DFT results

crystal & symmetry & functional & result & experiment \\
\hline
Hg3ZnS4 & P-43m & HSE & calculated least direct gap 1.04 eV & - \\
mullite-type Al5O9B & - & HSE & calculated least direct gap 6.83 eV & - \\
InPS4 & I-4 & HSE & calculated least direct gap 3.68 eV; density 2.98 g/cm³; energy above competing phases -16 meV/atom & band gap = 3.44 eV, density = 3.177 g/cm³ (tetragonal, calculated from X-ray cell) \\
diamond cubic Si & - & HSE & calculated least direct gap 3.31 eV; density 2.32 g/cm³; energy above competing phases 0 meV/atom & smallest direct gap = 3.4 eV (diamond, approximate), density = 2.33 g/cm³ (diamond type) \\
MgRbBr3 & P6_3/mmc & HSE & calculated least direct gap 5.23 eV & - \\
SrSiF6 & Fm-3m & HSE & calculated least direct gap 9.31 eV & - \\
K2B2S7 & C2/c & HSE & calculated least direct gap 3.84 eV & - \\
rock-salt BaS & Fm-3m & HSE & calculated least direct gap 3.28 eV & smallest direct gap = 3.94 eV (NaCl structure, 2 K, at X) \\
SiSe & Cmc21 & HSE & calculated least direct gap 1.14 eV & - \\
Sn2Be2As3P & C2 & HSE & calculated least direct gap 1.54 eV & - \\
AlCuTeS & I2_12_12_1 & HSE & calculated least direct gap 1.77 eV; calculated band gap with spin-orbit coupling 1.65 eV & - \\
MgCrF6 & R-3 & r2SCANh & calculated least direct gap 2.33 eV; density 3.30 g/cm³; energy above competing phases -44 meV/atom & - \\
MnCeBa2O5 & P2_1/c & r2SCAN+U & calculated least direct gap 1.45 eV & - \\
GaGeTe & R-3m & HSE & calculated least direct gap 0.89 eV; calculated band gap with spin-orbit coupling 0.80 eV & - \\
cubic antiperovskite Ca3PN & - & HSE & calculated least direct gap 1.61 eV & - \\
ZrSiO4 & I4_1/amd & HSE & calculated least direct gap 6.73 eV & - \\